According to r²SCAN+rVV10, Mg3Al2Sb2 (R-3m, No. 166) has a mean atomic volume of 23.2 Å³ per atom.
At the r²SCAN+rVV10 level, MoAu5P4 (P4/mmm, No. 123) shows a mean atomic volume of 17.7 Å³ per atom.
At the r²SCAN+rVV10 level, Be3Sb2P4 (P-1) shows a mean atomic volume of 19.4 Å³ per atom.
According to r²SCAN+rVV10, YAu3S3 (C2/c, No. 15) has a mean atomic volume of 22.2 Å³ per atom.
At the r2SCAN level, Ba3RuO5 (P4/mmm) shows a mean atomic volume of 15.6 Å³ per atom.
At the r2SCAN level, CaBiGaB2O7 (Cmm2) shows a mean atomic volume of 11.0 Å³ per atom.
According to PBEsol, CrMn2SiC (Cmcm, No. 63) has a mean atomic volume of 10.1 Å³ per atom.
According to r2SCAN, Au2Ga (Pnma, No. 62) has a mean atomic volume of 18.3 Å³ per atom. As measured, Au2Ga (Cmc21) has a volume of 16.81 Å³/atom (diffraction).
At the r2SCAN level, LiBeAlO3 (R3m, No. 160) shows a mean atomic volume of 7.6 Å³ per atom.
According to r²SCAN+rVV10, PtGeSe (Pmn21) has a mean atomic volume of 18.9 Å³ per atom. When PtGeSe (Pca21) is measured, the volume is 18.24 Å³/atom (diffraction).
According to r²SCAN+rVV10, TiRu2P3 (P21/c, No. 14) (no spin) has a mean atomic volume of 13.8 Å³ per atom.
According to r²SCAN+U, Ca3MgFe4(CO3)10 (P1, No. 1) has a mean atomic volume of 10.9 Å³ per atom.
At the r2SCAN level, BaMg2Sc2N4 (P4/m, No. 83) shows a mean atomic volume of 14.9 Å³ per atom.
At the r2SCAN level, NaBa3Sr6Gd3PtTe12 (P1, No. 1) shows a mean atomic volume of 36.9 Å³ per atom.
At the r²SCAN+rVV10 level, Fr2KSb (P63/mmc, No. 194) shows a mean atomic volume of 51.4 Å³ per atom.
According to r2SCAN, MgBeO2 (Cmc21, No. 36) has a mean atomic volume of 8.4 Å³ per atom.
According to r2SCAN, BaLa3As3S (P3m1) has a mean atomic volume of 30.6 Å³ per atom.
At the PBEsol level, LaCoC (P42/mmc, No. 131) shows a mean atomic volume of 16.7 Å³ per atom.
At the HSE06 level, La4B6O15 (I-43d, No. 220) shows a mean atomic volume of 12.3 Å³ per atom.
According to r²SCAN+rVV10, ZrWMoO7 (P1, No. 1) has a mean atomic volume of 11.8 Å³ per atom.
At the r2SCAN level, BaCu3PSe5 (P1, No. 1) shows a mean atomic volume of 23.9 Å³ per atom.
At the r²SCAN+U+rVV10 level, CoSbF6 (P-1, No. 2) shows a mean atomic volume of 13.2 Å³ per atom.
At the HSE06 level, PbFe2O4 (P1) shows a mean atomic volume of 17.0 Å³ per atom.
According to r2SCAN, CoB (Cmcm, No. 63) (no spin) has a mean atomic volume of 7.6 Å³ per atom. As measured, CoB (Pnma) has a volume of 7.86 Å³/atom (diffraction).